Calculations on Ti on In's site in zinc-blende InP in F-43m with r2SCAN+rVV10 yield a distance from the Ti atom to its nearest neighbour, P (charge +1) of 2.42 Å, a displacement of the Ti atom from the lattice site (charge +1) of 0.06 Å, a distance from the Ti atom to its nearest neighbour, P (charge 0) of 2.45 Å and a displacement of the Ti atom from the lattice site (charge 0) of 0.06 Å.
Calculations on AlCpI adsorbed on Al-terminated Al3Ta(110) with rev-vdW-DF2 yield a net Bader charge on the adsorbate of -0.48 e, a work function change on adsorption (one adsorbate per 1.4 nm²) of -0.25 eV and a highest harmonic wavenumber of the adsorbate of 3133 cm-1.
With r2SCAN, we obtain for interstitial H near the interface of nitrided SiO2 on the polar faces of 4H-SiC (1.2 Å into the amorphous SiO2 from interface 2, the C face, (000-1), of 4H-SiC against nitrided SiO2, bonded to 1 N at charge +1, bonded to 1 O at charge -1) (remark: one site in one model; a metastable level in HSE06; the H stays a proton, with its electrons on the stack's own atoms; the same calculation in HSE06 missed its lab check) a transition level above valence band of 4H-SiC (0/-1) of 1.50 eV.
With r2SCAN-D4//ωB97X-D3(BJ), we obtain for the gas-phase dissociation guan → (CH3)2NCNCH(CH3)2 + NiPr (parent molecule: the neutral radical of the N,N'-diisopropyl-2-dimethylamidoguanidinato ligand) (remark: not checked against measurements) a bond dissociation energy at 0 K of 3.14 eV.
Calculations on the conversion of H<sub>2</sub>O* + O* into 2 OH* on the Ir(111) slab with harmonic transition-state theory on RPBE//rev-vdW-DF2 yield a log10 of the forward rate constant in s⁻¹ (200 °C, per site at unit coverages) of 5.8, a log10 of the forward rate constant in s⁻¹ (300 °C, per site at unit coverages) of 6.9 and a log10 of the forward rate constant in s⁻¹ (400 °C, per site at unit coverages) of 7.7.
Calculations on a short-circuited Mo(110)/ZrO<sub>2</sub>(001)/Mo(110) capacitor with a polar Pca2_1 film (4 cation planes thick, bcc Mo strained to fit the film, abrupt single-domain model, polarization counted from cubic fluorite, polarity named as it started, at the interface that the polarization points toward) with r2SCAN+rVV10 (remark: not checked against measurements; the film didn't stay uniform, so its phase and any polarization are only the starting ones; the film reconstructed here) yield a distance from the film's outermost cations to the electrode's first plane of 2.60 Å, a buckling of the electrode's first plane of 0.32 Å, a Bader charge of the nearer half of the electrode of 0.57 e/nm², a mean Bader charge of the film's outermost O of -1.27 e and a greatest height of the film's O beyond its outermost cations of 1.04 Å.
With r2SCAN, we obtain for the fluorine-germanium pair (F<sub>i</sub>–Ge<sub>Zr</sub>) in m-zirconia (net charge -3 e) (remark: such values missed their lab check, which had only other elements) an initial-state Zr 3d binding-energy shift from the perfect crystal (one atom 2.7 Å from the defect's centre) of -0.11 eV, an initial-state Zr 3d binding-energy shift from the perfect crystal (one atom 2.9 Å from the defect's centre) of -0.51 eV, an initial-state Zr 3d binding-energy shift from the perfect crystal (one atom 3.9 Å from the defect's centre, the lower in value of 2 sorts there) of -0.71 eV and an initial-state Zr 3d binding-energy shift from the perfect crystal (one atom 3.9 Å from the defect's centre, the higher in value of 2 sorts there) of -0.41 eV.
Calculations on the ligand transfer O* + SO2Cl2 → O-SO2Cl* + Cl*, which hands Cl to a top Hf atom (originally bonded to 6 O) on pristine monoclinic HfO<sub>2</sub>(-111) (A = 1.31 nm² per surface cell) with transition-state theory on HSE06-D3(BJ)//r2SCAN+rVV10 (remark: not checked against measurements; the barrier may be largely the molecule's release from another site; the ligand ends on another atom) yield a log10 of the rate constant of crossing the barrier in s⁻¹ (from the adsorbed state, 150 °C) of 8.0, a log10 of the rate constant of crossing the barrier in s⁻¹ (from the adsorbed state, 250 °C) of 8.8 and a log10 of the rate constant of crossing the barrier in s⁻¹ (from the adsorbed state, 350 °C) of 9.4.
With harmonic transition-state theory on rev-vdW-DF2, we obtain for the reaction HBr* → Br* + H* on Si-terminated C54-TiSi2(111) precovered with 8.8 Br per nm² (lateral cell area: 1.36 nm²) (remark: this method missed its lab check on clean surfaces' barriers; the layer has a lower arrangement that the search missed; the surface itself rearranges; the layer rearranges into a higher form than its reference, and a lower one may exist; the search may have missed a lower arrangement of the layer; may include a further rebuilding of the surface; the layer is metastable) a log10 of the reaction probability per collision from the gas (300 °C, if the layer doesn't block it) of -7.2.
Calculations on a surface Ni atom (bonded to 4 Si, and to Cl of the adsorbate; 0.2 Å above the adsorbate-free surface's top heavy atom; one of 2 alike) beside reacted MoOCl4 (split into Cl3MoO (on Ni and Si) and Cl (on Si)) on bare Pnma-NiSi(010) (shortest cell edge along b) (adsorbed at an areal density of 0.89/nm²) with r2SCAN ΔSCF on r2SCAN+rVV10 geometries (remark: its lab check passed, but had no case like this; the thin slab distorts; the surface is metastable, as it has a lower form; other products may be lower) yield a core-level Ni 2p3/2 binding-energy shift (relative to the substrate's own line) of -0.91 eV, an initial-state part of the Ni 2p3/2 shift (relative to the substrate's own line) of -0.82 eV and a final-state (screening) part of the Ni 2p3/2 shift (relative to the substrate's own line) of -0.09 eV.
With transition-state theory on rev-vdW-DF2//r2SCAN+rVV10, we obtain for the reaction [C5H7O2]* + Ru(tmm)(CO)3 → [C5H7O2]Ru(tmm)(CO)2* + CO (Ru(tmm)(CO)3 = tricarbonyl(trimethylenemethane)ruthenium) at a full inhibitor layer of acetylacetone (enol) (bound by Hacac + OH* → C5H7O2* + H2O; 2.8 per nm²) on wurtzite CoO(0001) with 5.7 bridging OH per nm² (a model of cobalt's native oxide) (1.40 nm² cell, gas at 10 Pa) (remark: not checked against measurements; from a constrained structure, not a true saddle; other bonds change too; the final products' energy is unknown; this method nearly closes the oxide's gap; with estimated vibrations) a log10 of the net rate per site in s⁻¹, ignoring competing reactions (150 °C) of -51.2, a log10 of the net rate per site in s⁻¹, ignoring competing reactions (250 °C) of -41.5 and a log10 of the net rate per site in s⁻¹, ignoring competing reactions (350 °C) of -35.0.
Calculations on the reaction [C2H5S]* + MoCl5 → Cl* + [C2H5S]MoCl4 at a full inhibitor layer of ethanethiol (bound by EtSH + OH* → C2H5S* + H2O; 4.5 per nm²), less one molecule per cell, on amorphous Al<sub>2</sub>O<sub>3</sub> film surface with an areal OH density of 7.2/nm² (slab cell with a surface area of 1.11 nm²) with optB88-vdW//r2SCAN+rVV10 (remark: not checked against measurements; from a constrained structure, not a true saddle; one patch of a glass that a learned potential made; the slab has a lower form) yield a transition-state energy (relative to the separated reactants) of -0.71 eV and an activation barrier (from the adsorbed state) of 0.84 eV.
Calculations on gaseous GaF3(SMe2)⁻ (doublet, in loosely held pieces, anion of: (dimethyl sulfide)trifluorogallium) with ωB97X-D3(BJ) yield a shortest Ga-F distance of 1.803 Å and a Ga-S distance of 2.244 Å.
Calculations on gaseous Cu(NEt2) (name: (diethylamido)copper) with ωB97M-V without VV10//ωB97X-D3(BJ) yield a dipole moment of 2.70 D.
Calculations on an ordered monolayer of the phosphonic acid C8H19O3P (R-PO(OH)2 → RPO3* + H2, R = octyl) on unmodified copper (111) (grafting density 5.21 molecules/nm², 2 per simulation cell) with optB88-vdW on rev-vdW-DF2 geometries (remark: not checked against measurements; noisy by about 0.05 eV) yield a work function of the uncoated surface of 5.08 eV.
With PBEsol, we obtain for perovskite CaTiO3 with 1 Ca for Ti and 1 O vacancy in 8 formula units (lowest arrangement found, stress-free, space group P1, pseudocubic axes a ≤ b ≤ c) (remark: not checked against measurements; the cell is polar, so this may be a frozen ferroelectric's response; includes local shifts around the defects) an ionic polarization from formal charges of 14.2 μC/cm².
Calculations on an O atom (bonded to 2 In and 1 Ga at 1.80 to 2.15 Å) in amorphous In-Ga-Zn-O (In:Ga:Zn = 1:2:1) (quenched structure 1, no defects) with r2SCAN (remark: such values missed their lab check; a learned potential made the glass) yield a quadrupole coupling C_Q of ¹⁷O of 5.56 MHz and a field-gradient asymmetry η of 0.87.
With PBEsol, we obtain for N at the coincidence boundary between Rh (111) and Ti (0001) (one solute atom per 1.00 nm², with Ti strained 1.6% and 1.6% to fit a 16:13 surface-cell match at 13.9° rotation) (remark: the same calculation in r2SCAN missed its lab check; an idealized interface, with no sites tried inside the Ti; a lower, rearranged form isn't counted; the conductor would break within itself first) a Rice-Wang change in the work of separation per solute atom (negative if embrittling) (solute on the Ti fracture surface) of -1.26 eV.
With transition-state theory on rev-vdW-DF2//r2SCAN+rVV10 (no better than guessing on published processes), we obtain for the initial uptake of tricarbonyl(trimethylenemethane)ruthenium after the inhibitor thiophene (100 Pa; a full layer wherever it stays) on pristine Ru(0001) against a methylated amorphous SiO<sub>2</sub> model of SiOCH bearing 2.8 Si-CH<sub>3</sub> and 1.4 OH groups per nm² (precursor pressure of 10 Pa) (remark: this method missed its lab check on sticking probabilities; first steps on ideal surfaces, not a film's selectivity; one patch of a glass that a learned potential made; the slab may have a lower form; this approach missed its lab check on selectivity; uptake on Ru(0001) may be too high; uptake on SiOCH may be too low) a log10 of the uptake rate on Ru(0001) over that on SiOCH (150 °C) of 5.8.
With rev-vdW-DF2, we obtain for the dissociation of SiIN(C(CH<sub>3</sub>)(NCH<sub>3</sub>))(CH<sub>3</sub>)* into SiN(C(CH<sub>3</sub>)(NCH<sub>3</sub>))(CH<sub>3</sub>)* and I* on Si-terminated IrSi(011) (b < a < c setting) a Si-I distance in the transition state (breaking bond) of 3.14 Å, a magnitude of the transition state's imaginary frequency (rigid slab) of 41 cm-1, a net Bader charge on the adsorbate in the transition state of 0.23 e and a zero-point correction to the forward barrier of -0.03 eV.
Calculations on interstitial fluorine (F<sub>i</sub>) in zinc-blende Ge<sub>0.5</sub>Si<sub>0.5</sub> in F-43m with DD-RSH-CAM (remark: a lower state may be missing; this method missed its lab check) yield a transition level above valence band (+1/-1) of 0.33 eV and a transition level below conduction band (+1/-1) of 0.67 eV.
Calculations on a tetragonal P4mm BaTiO<sub>3</sub>(001) slab between two Ir-terminated IrAl(001) contacts held at the same potential (single-domain BaO-terminated slab, 17 cation layers thick, CsCl-type IrAl constrained to the slab's in-plane lattice, abrupt contacts) with r2SCAN+rVV10 (remark: not checked against measurements) yield a mean out-of-plane polar cation-anion offset in the bulk of 0.14 Å.
Experiment gives VB (Cmcm) a = 3.1, b = 8.17, c = 2.98 Å (diffraction, on the paper's own axes). Calculations on CrB-type VB in Cmcm (axes c < a < b) with PBEsol yield a lattice constant a of 3.015 Å, a lattice constant b of 7.970 Å and a lattice constant c of 2.947 Å.
Calculations on monoclinic (P21/c) ZrO2 with Sc on 6.25% of the cation sites and Ta on 6.25% of the cation sites (stress-free, one quasi-random Zr28Sc2Ta2O64 cell) with r2SCAN+rVV10 yield an effective coordination number of Sc of 6.5, a mean bond length of Sc of 2.150 Å, an effective coordination number of Zr of 6.7, a mean bond length of Zr of 2.140 Å, an effective coordination number of Ta of 6.7 and a mean bond length of Ta of 2.046 Å.